At the GGA-PBE level, MnCoGa2 (I4/mmm) (-0.75% uniaxial strain along [001]) shows a D(E) averaged from about 0.4 eV below to about 0.4 eV above E$_F$ of 0.681 states/eV per atom and a largest atomic spin magnetic moment of 2.632 μB. As measured, LiCrO2 (R-3m) has a volume of 8.76 Å³/atom (diffraction). According to MACE-MPA-0 (machine-learned potential), lithium chromium oxide (No. 12) (remark: doubtful) has a cell volume per atom of 9.3 Å^3/atom. According to PBEsol+U, tetragonal barium titanate (No. 99) ((001) in-plane biaxial strain of +0.5%) has an E(ε) − E(0) of 0.531 meV/atom and a mean biaxial stress (tension positive) of 1.457 GPa. At the r²SCAN level, CaZn$_3$O$_4$ (No. 121) shows a cell volume per atom of 13.0 Å^3/atom. According to GGA-PBEsol, ZnCd$_2$Se$_2$Te (No. 156) has a hole effective mass (harmonic mean over directions) of 0.155 mₑ. According to WC, CuZr (No. 8) has a D(E) averaged from about 0.2 eV below to about 0.2 eV above E$_F$ of 0.996 states/eV per atom. At the HSEsol level, BiI3-type ferric chloride (+3% uniaxial strain parallel to [11$\bar{2}$0]) (remark: not the ground state) shows a magnetization M of 1.25 μ_B/atom. At the HSE06@PBE level, WSeTe (P-6m2) (+1% biaxial strain in the (0001) plane, other dimensions held) shows a calculated minimum direct band gap of 0.931 eV. According to CHGNet 0.3.0 (machine-learned potential), Fe$_2$Ni (No. 164) has a cell volume per atom of 11.5 Å^3/atom. At the r²SCAN level, BaSrV$_2$O$_6$ (No. 123) shows a calculated bandgap of 0.00 eV. At the GGA-PBEsol level, WSiC$_2$ (No. 31) shows a longest C–neighbour distance in the first coordination sphere of 2.124 angstrom. According to WC, BaSrRu$_2$O$_6$ (No. 123) ((001) in-plane biaxial strain of -1.5%) (remark: doubtful) has a spin polarisation in the vicinity of the Fermi level of 5.82 % and a largest atomic spin magnetic moment of 1.159 μB. At the GGA-PBEsol level, BaPbTi$_2$O$_6$ (No. 225) shows a Poisson's ratio (Voigt–Reuss–Hill average) of 0.257, a longitudinal acoustic velocity (polycrystalline average) of 6.734 km s⁻¹, a v$_t$ (polycrystal) of 3.852 km s⁻¹ and a Debye characteristic temperature from elastic data of 552.2 K. At the r²SCAN+rVV10 level, Cr$_6$RuIrN$_2$ (No. 123) (remark: doubtful: it includes the strain energy of another functional's geometry) shows an enthalpy of formation of -0.12 eV atom⁻¹. At the SCAN level, B1 hafnium carbide shows a cell volume per atom of 12.3 Å^3/atom. According to r²SCAN, Mo$_2$Ru$_2$CN$_3$ (No. 156) (P = 4 GPa) has a relative volume change of -1.672 %. According to SevenNet-l3i5 (machine-learned potential), Hg$_3$Te$_2$S (No. 164) has an enthalpy of formation of 0.01 eV atom⁻¹. At the GGA-PBEsol level, HfNbVIrO$_8$ (No. 47) shows a volumetric mass density of 7.982 g/cm^3, a mean distance to the closest neighbouring atom of 1.976 angstrom, an a-axis lattice constant of 3.123 angstrom, a lattice constant b of 6.535 angstrom, a lattice parameter c of 6.549 angstrom and a mean distance d$_{avg}$ of the 6 nearest atoms from the Ir site of 1.984 angstrom. At the r²SCAN level, Ti$_2$RuCu (No. 99) shows a D(E) averaged from about 0.2 eV below to about 0.2 eV above E$_F$ of 0.849 states/eV per atom and a ⟨v$_F$⟩ of 2.901 10⁵ m/s. According to GGA-PBEsol, Ni2NBr (P-6m2) has a D(E) averaged from about 0.2 eV below to about 0.2 eV above E$_F$ of 1.034 states/eV per atom, a ⟨v$_F$⟩ of 2.151 10⁵ m/s and a largest atomic spin magnetic moment of 0.023 μB. At the PBE+D3(BJ) level, SnSiO4 (Pmmm) (at 10 GPa) shows a calculated minimum direct band gap of 1.906 eV. Experiment gives unstrained SnO (P4/nmm) a volume of 17.46 Å³/atom (diffraction). At the DFT-LDA level, alpha-tin monoxide ((001) in-plane biaxial strain of -2%) shows a cell volume per atom of 16.0 Å^3/atom. As measured, In0.5Ga0.5N (alloy, wurtzite, P63mc) has a band gap of 1.75 eV (film, 295 K, optical absorption). According to PBE+D3(BJ), ordered In$_{0.5}$Ga$_{0.5}$N (No. 8) (uniaxial [001] strain of +1%, laterally clamped) has a calculated bandgap of 0.42 eV. As measured, Mn (I-43m) has a volume of 12.21 Å³/atom (298 K, diffraction). At the SCAN level, manganese (No. 225) shows a cell volume per atom of 10.3 Å^3/atom. According to MACE-MPA-0 (machine-learned potential), Mg$_3$SSe$_2$ (No. 119) (remark: without LO-TO splitting) has a highest optical phonon frequency at Γ of 320 cm^-1. According to r²SCAN, antiperovskite MgCCo$_3$ (spin-polarized, FM) has a D(E) averaged from about 0.4 eV below to about 0.4 eV above E$_F$ of 0.894 states/eV per atom, a spin polarisation in the vicinity of the Fermi level of -56.65 % and a largest atomic spin magnetic moment of 1.336 μB. In the lab, CsCoCl3 (P63/mmc) shows a volume of 27.09 Å³/atom (diffraction). According to PET-OMat-S (machine-learned potential), cesium cobalt trichloride (No. 194) has a cell volume per atom of 28.5 Å^3/atom. According to DFT-LDA, BaScInSi$_2$ (No. 65) ((001) in-plane biaxial strain of +1.2%) has a calculated bandgap of 0.00 eV. According to MACE-MPA-0+D3(BJ) (machine-learned potential), In$_6$Ga$_2$Te$_3$Se$_5$ (No. 6) (+2% biaxial (001) strain at constant perpendicular cell length) has an E(ε) − E(0) of 5.684 meV/atom and a mean biaxial stress (tension positive) of 1.423 GPa. At the MACE-MPA-0 (machine-learned potential) level, normal spinel magnesium orthostannate shows a G$_{Hill}$ of 67.78 GPa, an E$_{VRH}$ of 176.4 GPa, an elastic stiffness constant C$_{11}$ of 204.3 GPa, an elastic stiffness constant C$_{12}$ of 119.6 GPa, an elastic stiffness constant C$_{44}$ of 92.94 GPa and a Poisson's ratio (Voigt–Reuss–Hill average) of 0.301. Measurements on MgTiO3 (geikielite, R-3) find a band gap of 3.7 eV. According to HSE, orthorhombic perovskite MgTiO3 (Pnma) has a calculated minimum direct band gap of 3.961 eV. At the PBE+D3(BJ) level, Cd$_2$ZnCl$_6$ (No. 12) (at the lattice parameters of Mg$_2$ZnCl$_6$) shows a mean distance to the closest neighbouring atom of 2.488 angstrom and a mean distance d$_{avg}$ of the 6 nearest atoms from the Cd site of 2.604 angstrom.